Computed values

SrIn4 [I4/mmm]
functional: DFT (PBE)
calculated density: 5.97 g/cm^3
decomposition energy (negative if stable): 16 meV atom⁻¹
crystal binding energy relative to isolated atoms: 2.45 eV/atom
electronic DOS g(E_F): 0.23 per eV per atom

Sc2AlSi2 [Pbam]
functional: r2SCAN meta-GGA
volume: 18 Å^3/atom

O3-NaTiO2 [R-3m]
functional: r²SCAN+rVV10
calculated density: 4.06 g/cm^3
decomposition energy (negative if stable): -4 meV atom⁻¹
crystal binding energy relative to isolated atoms: 5.69 eV/atom
electronic DOS g(E_F): 0.28 per eV per atom

TaAu2 [Immm]
functional: r2SCAN meta-GGA
calculated density: 18.57 g/cm^3
crystal binding energy relative to isolated atoms: 4.99 eV/atom
electronic DOS g(E_F): 0.33 per eV per atom

HBO2 [P212121]
functional: DFT (PBE)
calculated density: 2.47 g/cm^3
decomposition energy (negative if stable): 59 meV atom⁻¹
crystal binding energy relative to isolated atoms: 5.54 eV/atom
observed: HBO2 (cubic, P-43n): density = 2.487 g/cm³ (single crystal)

NaMg3InS5 [C2/m]
functional: r2SCAN meta-GGA
enthalpy of formation: -1.4 eV/atom

Mo2O5 [C2/c]
functional: r²SCAN+U
volume: 15 Å^3/atom

Cs2TiI6 [Fm-3m]
functional: HSEsol
computed band-gap energy: 1.8 eV
observed: band gap = 1.02 eV

Mg4H(BH4)7 [Cm]
functional: r2SCAN meta-GGA
total magnetic moment per atom: 0.0 μB/atom

Cu2CoO3 [Pmmn]
functional: r²SCAN+U
calculated density: 6.39 g/cm^3

BaLa2MnTe5 [I4/mcm]
functional: DFT (PBE)
calculated density: 6.07 g/cm^3
crystal binding energy relative to isolated atoms: 4.23 eV/atom

Sc2OCl [P-3m1]
functional: r²SCAN+rVV10
volume: 16 Å^3/atom

zinc-blende InBi
functional: r2SCAN meta-GGA
volume: 39 Å^3/atom
observed: InBi (P4/nmm): volume = 29.88 Å³/atom (diffraction)

Ba2FeSnO6 [Cm]
functional: r2SCAN meta-GGA
computed minimum direct band gap: 0.86 eV

W3Mo2Re2C7 [C2]
functional: DFT (PBE)
volume: 10 Å^3/atom

CrAs2O7 [P21]
functional: r²SCAN+U
volume: 14 Å^3/atom

CsAgBr3 [P63/mmc]
functional: r2SCAN meta-GGA
total magnetic moment per atom: 0.0 μB/atom

W2MoTe6 [Cmcm]
functional: HSE06 hybrid DFT
computed minimum direct band gap: 1.33 eV

Rb2MnCl4 [I4/mmm]
functional: r²SCAN+U+rVV10
computed band-gap energy: 4.7 eV

Ce2CrN3 [Immm]
functional: DFT (PBE)
computed band-gap energy: 0.0 eV

C2N2SeS2 [Pnma]
functional: r²SCAN+D4
volume: 19 Å^3/atom
observed: volume = 20.39 Å³/atom (diffraction)

GdThTl [P63/mmc]
functional: DFT (PBE)
total magnetic moment per atom: 0.0 μB/atom

ZrNi2Be3 [P6/mmm]
functional: r2SCAN meta-GGA
total magnetic moment per atom: 0.1 μB/atom

orthorhombic K2Mn2(SO4)3
functional: r²SCAN+U
calculated density: 3.08 g/cm^3
decomposition energy (negative if stable): -18 meV atom⁻¹
observed: K2Mn2(SO4)3 (manganolangbeinite, P213): density = 3.02 g/cm³ (specific gravity)